First-principles data

[r2SCAN+rVV10] HfSnWSe6 in P1: formation enthalpy = -0.82 eV per atom
[r2SCAN+rVV10] ErZrSbO₅ in P2₁/c, monoclinic: formation enthalpy = -3.13 eV per atom
[r²SCAN] α-PbO2-type MgF₂: formation enthalpy = -3.83 eV per atom [measured: MgF2 (P42/mnm): formation enthalpy -1124 kJ/mol (quoted CODATA key value)]
[r2SCAN+rVV10] CoRhZrTe₆ in P2₁/m, monoclinic: formation enthalpy = -0.54 eV per atom
[r²SCAN] TiW₄SiB₂ in I4/mcm, tetragonal: formation enthalpy = -0.49 eV per atom
[r2SCAN+U] TiTcO₄ in P2/c, monoclinic: formation enthalpy = -2.50 eV per atom
[r2SCAN+rVV10] MgMnTa₂Se₆ in P1, triclinic: formation enthalpy = -1.00 eV per atom
[r²SCAN] MnFe₂S₄ in Pmn2₁, orthorhombic: formation enthalpy = -0.67 eV per atom
[r2SCAN+U] m-ZrO₂: formation enthalpy = -3.84 eV per atom [measured: formation enthalpy -261.5 kcal/mol (monoclinic, 298 K)]
[r2SCAN+rVV10] Sc₂Te₃ in C2/m, monoclinic, non-spin-polarized: formation enthalpy = -1.38 eV per atom
[r²SCAN] SrZnAl2S5 in Pna21: formation enthalpy = -1.42 eV per atom
[r2SCAN+rVV10] Bi4OTe3IF3 in P3m1: formation enthalpy = -1.13 eV per atom